Computed values

1. hexagonal W2SeTe3 (P-6m2), P3m1 configuration, 0% heteroatomic pairs: DFT (LDA) mean electron mass 0.40 m_e
2. cubic AsTe (Fm-3m), (111) plane strained biaxially by +1%: PET-OMat-S (machine-learned potential) volume 26.2 Å³/atom
3. tausonite (SrTiO3), (111) plane strained biaxially by +1%: DFT-HSE06 calculated band gap 3.09 eV; vs lab value: unstrained SrTiO3 (Pm-3m): band gap 3.2 eV (powder, photoelectrochemical photocurrent spectrum)
4. tetragonal HfZrO4 (P-4m2), -3% uniaxial deformation along [001]: DFT-PBEsol volume 10.7 Å³/atom
5. WTi3S3Se5 (Pm), on the lattice of WMo3S3Se5: PBE+D3(BJ) mean distance to the nearest neighbour 2.442 Å, mean distance from the Ti site to its 6 nearest neighbours 2.471 Å
6. tetragonal BaCaTi2O6 (P4/mmm), (110) plane strained biaxially by +1.5%: DFT-PBE volume 12.6 Å³/atom
7. WPdSi (I4mm), on the lattice of WGeSi: revPBE density of states within about 0.2 eV of the Fermi level 0.874 states/eV per atom, mean Fermi velocity 4.165 10⁵ m/s
8. TiTaNb2Ru4 (Amm2), at 2 GPa: DFT-r2SCAN density of states within about 0.2 eV of the Fermi level 0.881 states/eV per atom